Calculated properties

When L12 TiPd3 in Pm-3m is calculated with r2SCAN+rVV10, the volume is 14.6 Å³ per atom. Measurements on it find a volume of 13.94 Å³/atom (diffraction).
When Mg5S3SeTe in Imm2 (+6.75% shear strain between [100] and [010]) is calculated with vdW-DF-cx, the energy relative to the unstrained cell is 3.814 meV/atom and the shear stress is 0.717 GPa.
When PdNiVTi5 in #25 is calculated with HSE06 hybrid DFT, the lowest optical phonon at the zone centre (negative if imaginary) is 138.7 cm⁻¹.
We ran WC on AlPtCa in #129 and found that its density of states within about 0.2 eV of the Fermi level is 0.522 states/eV per atom.
When MgGeAsP in #24 is calculated with PBEsol+D3(BJ) (remark: doubtful), the mean electron mass is 0.31 electron masses.
When VB2 in #166 (uniaxially strained by +1.6% along [0001], zero transverse strain) is calculated with SevenNet-0 (machine-learned potential), the lowest optical phonon at the zone centre (negative if imaginary) is 167.1 cm⁻¹.
We ran HSE06 hybrid DFT on Zn4TaTi in #123 and found that its bulk modulus is 116 GPa.
When Al3CuW4 in #156 is calculated with r2SCAN+SOC, the volume is 15.2 Å³ per atom.
We ran GGA-PBEsol on HfSnGe2 in #156 and found that its volume is 28.1 Å³ per atom.
When HfIrSn in F-43m is calculated with PET-OMat-S (machine-learned potential), the shear modulus (Hill average) is 19.18 GPa, the Young's modulus (Hill average) is 54.98 GPa, the elastic constant C11 is 183.5 GPa, the elastic constant C12 is 113.5 GPa, the elastic constant C44 is 12.53 GPa and the Poisson's ratio (Hill average) is 0.433.
We ran HSE06 hybrid DFT on InFeMn2 in #123 and found that its calculated band gap is 0.00 eV.
When InAsO4 in #88 is calculated with GGA-PBEsol, the elastic constant C33 is 169.8 GPa, the elastic constant C44 is 36.42 GPa, the Poisson's ratio (Hill average) is 0.353, the longitudinal speed of sound in a polycrystal is 5.931 km/s, the transverse speed of sound in a polycrystal is 2.824 km/s and the elastic Debye temperature is 426.1 K.